We ran DFT (PBEsol) on Pt2Au3 (I4/mmm) and found that its average volume per atom is 16 A^3/atom.
We ran LAK on C15 ZrMo2 (Fd-3m) and found that its average volume per atom is 19 A^3/atom. Measurements on it find a volume of 18.15 Å³/atom (diffraction).
When In$_3$Al$_2$P$_4$As (R3m) is calculated with SOGGA11, the electron effective mass is 0.31 m_0.
When NbRu$_2$In (Fm$\bar{3}$m) is calculated with HSE06 hybrid DFT, the formation energy from the elements is -0.5 eV/atom.